Within DFT-PBEsol, AuNi3Sn3 (Cm) is found to have an average DOS within approximately ±0.2 eV of the Fermi level of 0.460 states/eV per atom.
Ni2Rh5Ti (I4/mmm) was studied in DFT-PBEsol, where its E_f equals -0.28 eV atom⁻¹.
octahydridosilsesquioxane (H2O3Si2) was studied in rev-vdW-DF2, where its optical transition energy (median) equals 11.17 eV.
Ba3CaO10Ti4 (I4/mmm) was studied in DFT (r2SCAN), where its polycrystalline shear wave velocity equals 3.782 km s⁻¹ and its elastic-constant Debye temperature TD equals 519.2 K.
AgBi2In8 (C2/m) (biaxially strained by -1.2% in the (100) plane) was studied in DFT-PBEsol, where its first-shell Bi bond distance (max.) equals 3.873 Å and its relative change in the (100) interplanar spacing equals 1.961 %.
In experiments on InSb (P63mc), a = 4.571, c = 7.522 Å (nanostructure, X-ray diffraction). In experiments on unstrained InSb (zinc blende, F-43m), the density is 5.789 g/cm³. wurtzite InSb (-2.4% [0001] uniaxial strain) was studied in DFT (r2SCAN), where its unit cell dimension a equals 4.648 Å, its unit-cell edge length c equals 7.428 Å, its ρ equals 5.655 g/cm3, its nearest-neighbor distance averaged over all atoms equals 2.814 Å, its shortest In–neighbor distance in the first coordination shell equals 2.814 Å and its first-shell In bond distance (max.) equals 2.830 Å.
BrCa2I3 (P-3m1) was studied in PET-MAD-S 1.6 (machine-learned potential) (remark: without LO-TO splitting), where its highest Γ-point phonon frequency equals 149 cm-1.
Within DFT (LDA), Ni2PdSn2 (P3m1) (biaxially strained by +1.5% in the (0001) plane) is found to have an average DOS within approximately ±0.2 eV of the Fermi level of 0.463 states/eV per atom.
Within DFT-PBEsol, Au3Mg (I4/mmm) is found to have an average DOS within approximately ±0.2 eV of the Fermi level of 0.299 states/eV per atom, a mean carrier speed at the Fermi energy of 11.19 10⁵ m/s, a G_Hill of 34.71 GPa, a Hill-averaged Young's modulus of 95.91 GPa, an elastic constant C11 of 163.7 GPa and an elastic constant C12 of 113.3 GPa.
Al3CuRu4 (P4/mmm) was studied in DFT-PBEsol, where its average DOS within approximately ±0.4 eV of the Fermi level equals 0.939 states/eV per atom.
BrCl6CsCuK (P4/nmm) was studied in hybrid DFT (HSE06), where its volume per atom equals 31.3 Å³ per atom.
Within SevenNet-l3i5 (machine-learned potential), Cu2HgTiS4 (I-42m) (+0.75% uniaxial strain along [100]) is found to have an energy relative to the unstrained structure of 0.092 meV atom⁻¹ and a σ_uniaxial (tensile > 0) of 0.195 GPa.
Ti4Ni (I4/m) was studied in SevenNet-0 (machine-learned potential) (remark: without LO-TO splitting), where its highest Γ-point phonon frequency equals 200 cm-1.
In experiments on unstrained LiO3Ta (R3c), the smallest direct gap is 4.9 eV (298 K). paraelectric LiO3Ta ([0001], [1-100] shear strain component = +4.5%) was studied in evGW0@r2SCAN, where its calculated smallest direct gap equals 4.942 eV.
Within DFT-PBEsol, OV2 (P-3m1) is found to have a volume per atom of 10.2 Å³ per atom.
CCuNO (Cm) (+2.4% [010] uniaxial strain) was studied in r2SCAN+rVV10, where its volume per atom equals 12.6 Å³ per atom.